Calculations on defect chalcopyrite CdGa2Se4 (space group I-4) with r2SCAN+D4 yield an electron density-of-states effective mass of 0.18 m_0, a minimum CB to CB+1 separation ΔE_min around the CBM of 1.34 eV, an electron effective mass in the lightest direction of 0.16 m_0, an electron effective mass in the heaviest direction of 0.23 m_0, an energy of the next band above the CBM at the same k-point, relative to the CBM of 1.46 eV and a m*_DOS,h of 2.14 m_0. As measured, it has an electron mass of 0.14 m_e (single crystal, 13 K, analysis of measured exciton spectra).
Calculations on Lu3Ni2Ir4B3 (space group C2, no. 5) with r2SCAN yield a net magnetization of 0.00 Bohr magnetons per atom.
With AMSET (r2SCAN's bands fitted to HSE06's, with spin-orbit coupling), we obtain for ZnBe4S5 (space group Cmc21) (temperature: 300, bands: hse06, carriers: holes, doping: 19) a relative contribution of polar optical phonons to hole scattering in the pure crystal at room temperature of 82 %, a 1/τ_POP (holes, pure crystal, 300 K) of 28.0 per ps and an AMSET-predicted Seebeck coefficient α at nh = 10¹⁹ cm⁻³ and T = 300 K of 308 μV/K.
With a calculation of masses (PBEsol's bands fitted to HSE06's, with spin-orbit coupling), we obtain for WSeS (space group P-3m1) an assured DOS mass md* for electrons from HSE06 of 1.74 m_0.
Calculations on Y3Si3Cl2 (space group C2/m) with r2SCAN+rVV10 yield a net magnetization of 0.00 Bohr magnetons per atom.
With r2SCAN+rVV10, we obtain for potassium tribromide (space group I4/mcm, no. 140) a volume per atom of 33.8 Å³/atom.
Calculations on Na4SrP2 (space group R-3m, no. 166) with HSE06 yield a calculated minimum direct band gap of 1.56 eV.
Calculations on disodium sulfide (space group P-62m, no. 189) with r2SCAN yield a net magnetization of 0.00 Bohr magnetons per atom.
With HSE06, we obtain for KP8 (space group P-1, no. 2) a calculated minimum direct band gap of 2.66 eV.
Calculations on elpasolite Cs2KLuF6 with r2SCAN, of the electrons alone, at long wavelengths yield a refr. index of 1.471 and a birefringence magnitude of 0.000.
Calculations on Na2SrSnSe4 (space group Fmm2, no. 42) with r2SCAN+rVV10 yield a min. optical phonon freq. (Γ point) of 53 cm^-1 and a frequency of the highest optical mode at the Γ point (LO–TO splitting included) of 256 cm^-1.
Calculations on Na2Sr2PbO5 (space group C2/m, no. 12) with a learned potential, at 300 K with vibrations, on a structure that the potential relaxed and DFT didn't yield a volume at room temperature from a machine-learned potential including vibrational effects of 14.95 Å³/atom.
With HSE06+D3, we obtain for YBr3 (space group Cmcm) a net magnetization of 0.00 Bohr magnetons per atom.
Calculations on ZnSiAsP (space group Pmm2) with r2SCAN yield a net magnetization of 0.00 Bohr magnetons per atom.
With r2SCAN+rVV10, we obtain for Na5Li2P5O16 (space group C2/c, no. 15) a density of 2.61 g/cc, an energy relative to competing phases of 44 meV/atom and a cohesive energy Ec of 5.01 eV atom⁻¹.
Calculations on NaTaTe2 (space group P63/mmc, no. 194) with r2SCAN+rVV10 with independent particles and G0W0's gap (remark: on G0W0's gap) yield a photovoltaic efficiency limit for an absorber thickness of 500 nm of 19.8 % and an optical absorption coefficient α at 1064 nm of 7.38 per μm.
With time-dependent LDA, we obtain for NpHS (space group P-6m2, no. 187) a main EELS peak energy (TDDFT) of 18.4 eV.
Calculations on KH2F3 (space group Immm, no. 71) with r2SCAN yield an electronic dielectric constant of 1.65, a min. optical phonon freq. (Γ point) of 9 cm^-1, a frequency of the highest optical mode at the Γ point (LO–TO splitting included) of 2775 cm^-1 and an average polar-mode frequency ⟨ω⟩ of 9 cm^-1.
With rev-vdW-DF2, we obtain for Tl2TaMoS4 (space group P-6m2, no. 187) a net magnetization of 0.00 Bohr magnetons per atom.
With r2SCAN, we obtain for ZrAuGa (space group F-43m) a density of 9.67 g/cc, an energy relative to competing phases of 31 meV/atom and a cohesive energy Ec of 4.63 eV atom⁻¹.
With r2SCAN+rVV10, we obtain for NaCaIBr2 (space group C2/m) a volume per atom of 34.1 Å³/atom.
With r2SCAN, we obtain for Os2TiGe (space group Fm-3m) a density of 14.77 g/cc, a cohesive energy Ec of 6.63 eV atom⁻¹ and an electronic density of states at the Fermi level N(EF) of 0.015 per eV per atom.
With r2SCAN, of the electrons alone, at long wavelengths, we obtain for Pb2B2O5 (space group C2/c) a refr. index of 2.030 and a birefringence magnitude of 0.154.
With G0W0 with spin-orbit coupling, we obtain for BaHg2O2 (space group Cmcm, no. 63) a calculated band gap Eg of 2.91 eV.
Calculations on W2MoTe2Se4 (space group Amm2, no. 38) with r2SCAN+D4 yield an electron density-of-states effective mass of 2.96 m_0, a minimum CB to CB+1 separation ΔE_min around the CBM of 0.25 eV, an electron effective mass in the lightest direction of 0.78 m_0, an electron effective mass in the heaviest direction of 1.89 m_0, an energy of the next band above the CBM at the same k-point, relative to the CBM of 0.48 eV and a m*_DOS,h of 1.82 m_0.
Calculations on NaSr2Pt2 (space group Immm) with r2SCAN yield a volume per atom of 25.9 Å³/atom.
Calculations on barium iron tantalate (space group P4/mmm, no. 123) with r2SCAN yield an electron effective mass m* of 0.47 m_0.
Calculations on SmBiV2O8 (space group I-4m2, no. 119) with r2SCAN (remark: 4f levels left out) yield a calculated band gap Eg of 3.34 eV.
Calculations on Sn3Se2I2 (space group R-3m, no. 166) with optB86b-vdW yield an E_f of -0.47 eV atom⁻¹.
Calculations on fergusonite lutetium orthoniobate (space group C2/c, no. 15) with r2SCAN+rVV10 yield a net magnetization of 0.00 Bohr magnetons per atom.
With r2SCAN+rVV10, we obtain for AlCH (space group P4/nmm, no. 129) a net magnetization of 0.00 Bohr magnetons per atom.
Calculations on RbPb2IO6 (space group R3, no. 146) with r2SCAN+rVV10 yield a density of 7.58 g/cc, an energy relative to competing phases of 30 meV/atom and a cohesive energy Ec of 3.64 eV atom⁻¹.